Calculations on the (110) surface of intermetallic V2Al3 in P4/m, No. 83 (thickness t = 8.5 Å) with HSE06 (remark: doubtful: it includes the strain energy of another functional's geometry) yield a γ_surf of 2.30 J/m².
Calculations on intermetallic Au3CuIn2Sn6 in P-3m1, No. 164 with r2SCAN yield a D(E) averaged from about 0.4 eV below to about 0.4 eV above EF of 0.387 states/eV per atom.
Calculations on the (10-10) surface of hafnium nitride HfN in P63/mmc, No. 194 (thickness t = 10.8 Å) with r²SCAN+D3(BJ) yield a calculated bandgap of 0.00 eV. When bulk HfN (Fm-3m) is measured, the band gap is 0 eV (a metal, no gap).
Calculations on the rubidium telluride Rb2Te5 in C2/m, No. 12 with HSE06 yield a volume per atom of 40.6 A^3/atom.
Calculations on the silver rhodium bromide Ag2RhBr6 in P-31m, No. 162 with r²SCAN+rVV10 yield a calculated bandgap of 0.00 eV.
With TM, we obtain for the cesium cobalt sulfide CsCo2S2 in I4/mmm, No. 139 a D(E) averaged from about 0.2 eV below to about 0.2 eV above EF of 0.747 states/eV per atom, a spin polarization P close to the Fermi level of 43.80 % and a maximum atom-resolved spin moment of 0.773 μ_B.
Calculations on As substituting for N (site 1 of 3) in In2Al2N3P in Pm (1 in 12) with BEEF-vdW yield a D(E) averaged from about 0.4 eV below to about 0.4 eV above EF of 0.042 states/eV per atom.
With HSE06, we obtain for the (100) surface of Hg5S2Te3 in I-4m2 (6.7 Å film) (remark: doubtful: the cell's symmetry or starting geometry may have kept it from a lower structure) a VBM depth below vacuum of 5.33 eV.
With HSE06, we obtain for Ti on the Ta site (site 1 of 2) in tantalum niobium carbide Ta4Nb3C7 in R-3m, No. 166 (25% Ti substitution) a D(E) averaged from about 0.4 eV below to about 0.4 eV above EF of 0.254 states/eV per atom.
With HSE06, we obtain for Ga3PAsSb in P21, No. 4 a calculated width of the largest electronic gap close to EF of 1.030 eV and a calculated gap between the highest occupied and lowest unoccupied levels of 1.030 eV.
Calculations on Pd on the Ru site (next to 3 Ga, 5 Nb and 6 Ru) in intermetallic Nb3Ru4Ga in R-3m, No. 166 (3.57% Pd substitution) with PBEsol yield a D(E) averaged from about 0.4 eV below to about 0.4 eV above EF of 0.617 states/eV per atom.
Calculations on intermetallic Hf5Bi4 in I4/m, No. 87 with r2SCAN yield a lattice parameter a of 11.07 Å, a c of 3.853 Å, a ρ_calc of 12.17 g cm⁻³, a mean nearest-neighbour distance of 3.005 Å and a shortest interatomic distance d_min of 2.988 Å.
Calculations on the (111) surface of niobium ruthenium boride Nb2Ru6B in Fm-3m, No. 225 (thickness t = 13.6 Å) with HSE06 yield a vacuum work function of 4.76 eV.
With HSEsol, we obtain for the indium gallium arsenide In5Ga2As7 in I-4m2, No. 119 a calculated width of the largest electronic gap close to EF of 0.385 eV and a calculated gap between the highest occupied and lowest unoccupied levels of 0.385 eV.
With PBEsol+D3, we obtain for In3P2As in C2, No. 5 a calculated smallest valence-to-conduction band gap at the same k-point of 0.203 eV.
Calculations on a (100)-cut slab of intermetallic YZnGa3 (≈8 Å thick, Ga → Al substitution at the outermost Ga sites) with PBEsol yield a mean nearest-neighbour distance of 2.619 Å, a thickness t measured between outermost atomic centres of 6.894 Å and a nearest-neighbor distance between a substituted site and the rest of the film of 2.484 Å.
With r²SCAN+rVV10, we obtain for Si on the Tl site (6-fold site) in sodium silver thallium fluoride NaAgTl2F6 in R3, No. 146 (1/6 substitution) a total spin magnetic moment of the cell of 1 μ_B and a maximum atom-resolved spin moment of 0.261 μ_B.
Calculations on the (110) surface of intermetallic ScRhCuAl in F-43m, No. 216 (thickness t = 6.5 Å) with r2SCAN yield a γ_surf of 1.47 J/m².
With HSE06, we obtain for the (11-20) surface of copper iron aluminum oxide Cu2FeAlO4 in P-3m1, No. 164 (thickness t = 5.6 Å) (remark: doubtful: it includes the strain energy of another functional's geometry) a γ_surf of 0.95 J/m².
Calculations on Nb on the W site in intermetallic WAl5 in P6322, No. 182 (1/6 substitution) with SCAN+rVV10 (remark: doubtful: it includes the strain energy of another functional's geometry) yield a substitution energy of -0.66 eV.
With r2SCAN, we obtain for a (10-11)-cut slab of intermetallic Fe4Ni (approximately 8 Å thick, {733} in cubic notation) a vacuum work function of 4.16 eV.
With WC, we obtain for In on the vanadium site in cesium vanadium bromide Cs2VBr6 in Fm-3m, No. 225 (1/4 substitution) a total spin magnetic moment of the cell of 2 μ_B and a maximum atom-resolved spin moment of 0.870 μ_B.
With r2SCAN, we obtain for the (001) surface of ordered Sc0.8Ga0.2N in Immm, No. 71 (thickness t = 7.8 Å) a γ_surf of 3.23 J/m².
With PBEsol, we obtain for the (001) surface of yttrium hafnium oxide Y2HfO5 in Cmcm, No. 63 (thickness t = 5.4 Å) a VBM depth below vacuum of 4.05 eV.
With r2SCAN, we obtain for the (10-10) surface of intermetallic Sr2CaAg6 in P6/mmm, No. 191 (thickness t = 14.1 Å) a D(E) averaged from about 0.2 eV below to about 0.2 eV above EF of 0.331 states/eV per atom.
With r²SCAN+D3(BJ)-ATM, we obtain for the (010) surface of YHOS in P21/m, No. 11 (thickness t = 9.7 Å) a VBM depth below vacuum of 5.10 eV.
Calculations on neutral interstitial H in ScGe2TaO8 in I-4m2, No. 119 (supercell size: 24 atoms) with HSE06 yield a calculated width of the largest electronic gap close to EF of 4.178 eV, a calculated gap between the highest occupied and lowest unoccupied levels of 0.876 eV and a total spin magnetic moment of the cell of 1 μ_B.
With r²SCAN+D3(BJ)-ATM, we obtain for the (010) surface of CsRb4F5 in C2/m (8.0 Å film) a VBM depth below vacuum of 5.60 eV.
Calculations on Al on the Ga site in terbium manganese gallium silicide Tb3Mn3Ga2Si in P31m, No. 157 (1/6 substitution) with PBEsol+DMFT yield a highest long-lived on-site d-electron moment in the paramagnetic (PM) phase of 2.881 μ_B and a maximum instantaneous local moment of a d shell of 3.221 μ_B.
With LDA, we obtain for a neutral Sn monovacancy (next to 5 Sb and 1 Te) in Sn4Sb3Te in Cmmm, No. 65 (supercell size: 32 atoms) a D(E) averaged from about 0.4 eV below to about 0.4 eV above EF of 0.485 states/eV per atom.
Calculations on the (110) surface of intermetallic Sc2HfIn in P4/mmm, No. 123 (thickness t = 6.9 Å) with HSE06 yield a vacuum work function of 3.76 eV.
With vdW-DF2, we obtain for a neutral Pd vacancy (12-fold site) in HfPd5Zn in P4/mmm (28-atom cell) a D(E) averaged from about 0.4 eV below to about 0.4 eV above EF of 0.377 states/eV per atom.